Calculated properties

formula  symmetry  system  functional  result  experiment
PrSmO3  P3m1  -  PBEsol  highest spin moment of any atom 5.098 μB; total energy with respect to the P2/m-ordered phase 3.522 meV per atom  -
GeCrTe3  -  ultrathin sheet, isotropic in-plane strain of +1.2%  revPBE  highest spin moment of any atom 3.113 μB  -
rokühnite (H4FeO2Cl2)  -  +0.5% biaxial strain parallel to (010)  PBEsol  highest spin moment of any atom 3.275 μB; strain energy E_s 0.056 meV per atom; average in-plane stress (tensile positive) 0.191 GPa  -
VAg2GeO5  P4/nmm  -  PBE+U  highest spin moment of any atom 1.070 μB  -
BaMn2As2  I4/mmm  -  LAK  highest spin moment of any atom 3.822 μB  ordered moment = 3.88 μB (tetragonal ThCr2Si2-type, for Mn, 10 K, neutron powder diffraction)
Ni2RhTi  P63/mmc  -  PBE  highest spin moment of any atom 0.000 μB  -
SnCu3CdSiO8  R3m  -  PBEsol  highest spin moment of any atom 0.601 μB  -
Al4FeHgSe8  F-43m  -  PBE  highest spin moment of any atom 3.206 μB  -
rhombohedral FeF3  R-3c  -1.5% biaxial strain in the (0001) plane  HSE03  highest spin moment of any atom 4.130 μB  unstrained FeF3 (rhombohedral, R-3c): ordered moment = 4.45 μB (for Fe, neutron diffraction)
manganese(II) iodide (MnI2)  C2/m  under uniaxial strain of +2.4% in the [010] direction  LDA  highest spin moment of any atom 4.173 μB; strain energy E_s 2.688 meV per atom; σ_uniaxial (tensile > 0) 1.138 GPa  unstrained MnI2 (hexagonal, P-3m1): ordered moment = 4.6 μB (for Mn, neutron diffraction)
RbMn2VO7  P2/c  -  r2SCAN  highest spin moment of any atom 2.580 μB  -
Ti3FeRbO8  Cm  -  r2SCAN  highest spin moment of any atom 4.100 μB  -